Simulation summary

Au2Al2S3Se (C2); GGA-PBEsol (remark: without LO-TO splitting); highest zone-center phonon 420 cm⁻¹
Mg3Y6Al2In (Immm), +1.5% shear strain between [010] and [001]; PET-OMAD-S (machine-learned potential) (remark: without LO-TO splitting); highest zone-center phonon 247 cm⁻¹
rhombohedral Br6 In2 K1 Lu1 (R3); PET-OMat-S (machine-learned potential) (remark: without LO-TO splitting); highest zone-center phonon 158 cm⁻¹
orthorhombic O2 Pb1 (Pnnm), at 1.5 GPa; r²SCAN (remark: without LO-TO splitting); highest zone-center phonon 649 cm⁻¹; vs experimental value: O2 Pb1 (P42/mnm) at ambient pressure: highest zone-centre phonon 653 cm⁻¹ (Raman)
L10 AuCu, -1% uniaxial strain along [100]; HSE (remark: without LO-TO splitting); highest zone-center phonon 185 cm⁻¹
hexagonal diamond Si (P63/mmc), +1% biaxial strain in the (11-20) plane; HSE (remark: without LO-TO splitting); highest zone-center phonon 518 cm⁻¹; vs experimental value: unstrained Si (4-layer polytype, P63/mmc): highest zone-centre phonon 516 cm⁻¹ (powder, Raman at room temperature)
monoclinic La10 N1 P1 (P2/m); GGA-PBEsol (remark: without LO-TO splitting); highest zone-center phonon 335 cm⁻¹
Ga2CS (I-42d); r²SCAN (remark: without LO-TO splitting); highest zone-center phonon 704 cm⁻¹
rhombohedral B2 Cd1 O6 Pb1 (R-3), -1.2% biaxial strain in the (10-10) plane; r²SCAN (remark: without LO-TO splitting); highest zone-center phonon 1235 cm⁻¹
SnGeC4 (P3m1); GGA-PBEsol (remark: without LO-TO splitting); highest zone-center phonon 1201 cm⁻¹
MgCuF4 (P21/c), on the lattice of MgAgF4; GGA-PBEsol (remark: without LO-TO splitting); highest zone-center phonon 466 cm⁻¹
tetragonal Al1 Ir2 Y1 Zr1 (I-4m2), +2.4% uniaxial strain along [001]; PET-OMat-S (machine-learned potential) (remark: without LO-TO splitting); highest zone-center phonon 338 cm⁻¹
cubic O1 Y4 (Pm-3m); DFT-LDA (remark: without LO-TO splitting); highest zone-center phonon 295 cm⁻¹
Y2Ag3 (I4/mmm); GAM (remark: without LO-TO splitting); highest zone-center phonon 144 cm⁻¹
VNi5 (P-62m); MACE-MPA-0 (machine-learned potential) (remark: without LO-TO splitting); highest zone-center phonon 281 cm⁻¹
β-SrBr2; PET-OMAD-S (machine-learned potential) (remark: without LO-TO splitting); highest zone-center phonon 110 cm⁻¹